Calculated properties

At the r²SCAN level, AlGaCu (P4/nmm, #129) shows a width of the photon-energy interval showing hyperbolic behaviour of 0.00 eV, a CIELAB chroma C*_ab of 5, a CIE L* of 83, a color coordinate a* of -1, a b* color value (+ yellow, − blue) of -5 and a smallest principal plasma frequency ħω_p of 5.25 eV.
According to rev-vdW-DF2, In₂SbP (R3m, #160) has a formation energy of -0.08 eV atom⁻¹.
At the r²SCAN level, In₃Rb₃Te₄I₄ (P222, #16) shows a density of 4.50 g/cm3, an E_compound − E_competing phases of 77 meV per atom and a cohesive energy of 2.63 eV atom⁻¹.
At the HSE06 level, GeF₂ (P2₁2₁2₁, #19) shows a calculated band gap E_g of 5.19 eV.
At the G0W0@r²SCAN, before the exciton level, monoclinic NaSbS₂ shows a calculated fundamental gap from G0W0 without electron–hole interaction of 1.80 eV.
At the isotropic Eliashberg theory in PBEsol level, BiRh₆SbAs₃ (P6̄m2, #187) shows a superconducting transition temperature from isotropic Eliashberg theory of 0.6 K.
At the DD-r²SCANH with spin-orbit coupling level, Ba2ZnTeO6 (R-3m) shows a calculated band gap E_g of 5.06 eV. Experimentally, Ba2ZnTeO6 (R-3m) has a band gap of 3.52 eV (12-layer polytype, powder, UV-visible absorption).
At the DD-r²SCANH with spin-orbit coupling level, CsSb2F7 (Fmm2) shows a difference between the lowest direct and fundamental band gaps (E_dir − E_g) in DD-r2SCANH of 0.13 eV.